DFT results

| Compound | Space group | Functional | Remark | Result | observed |
|---|---|---|---|---|---|
| α-lithium metagallate | - | HSE06 | - | calculated E_g^dir 6.15 eV; calculated electronic band gap E_g with SOC included 5.95 eV; ρ_calc 5.13 g cm⁻³; ΔE vs. competing phases 62 meV per atom | LiGaO2 (Pna21): band gap 5.6 eV (powder, optical band gap); LiGaO2 (orthorhombic, Pna21): band gap 5.6 eV; LiGaO2 (orthorhombic, class 2mm, Pna21): density 4.19 g/cm³ |
| tetragonal thorium oxide telluride (ThOTe) | P4/nmm | HSE06+D3 | - | calculated E_g^dir 0.54 eV; ρ_calc 10.09 g cm⁻³; ΔE vs. competing phases -113 meV per atom | optical gap 1.45 eV (at an unstated temperature, by optical absorption, on a single crystal), density 9.72 g/cm³ (PbFCl type, X-ray density, X-ray diffraction) |
| tetragonal ordered Hf0.75Zr0.25O2 | I-42m | HSE06 | - | calculated E_g^dir 6.16 eV; calculated electronic band gap E_g with SOC included 6.17 eV; ρ_calc 9.42 g cm⁻³; ΔE vs. competing phases 46 meV per atom | - |
| orthorhombic CsErZnTe3 | Cmcm | HSE06 | 4f levels left out | calculated E_g^dir 2.10 eV | band gap 2.12 eV (orthorhombic, approximate) |
| CsTe4 | P21/c | HSE06 | - | calculated E_g^dir 1.09 eV; ρ_calc 5.03 g cm⁻³; ΔE vs. competing phases -8 meV per atom | - |
| double perovskite strontium aluminum tantalate | Fm-3m | HSE06 | - | calculated E_g^dir 5.23 eV | - |
| monoclinic Nd2Ta2O7Cl2 | C2/m | HSE06 | 4f levels left out | calculated E_g^dir 4.69 eV | - |
| Sr3(SH)4S | C2 | HSE06 | - | calculated E_g^dir 4.64 eV; calculated electronic band gap E_g with SOC included 4.57 eV | - |
| tetragonal CdBe4Te5 | I-4m2 | HSE06 | - | calculated E_g^dir 2.48 eV | - |
| orthorhombic caesium pentafluorotellurate(IV) (CsTeF5) | Pnma | HSE06 | - | calculated E_g^dir 6.36 eV | - |
| monoclinic CsInI2 | P2_1/c | HSE06 | - | calculated E_g^dir 2.51 eV | - |
| Mg4CdTe5 | I-4 | HSEsol | - | calculated E_g^dir 2.90 eV; calculated electronic band gap E_g with SOC included 2.60 eV; ρ_calc 4.24 g cm⁻³; ΔE vs. competing phases 2 meV per atom | - |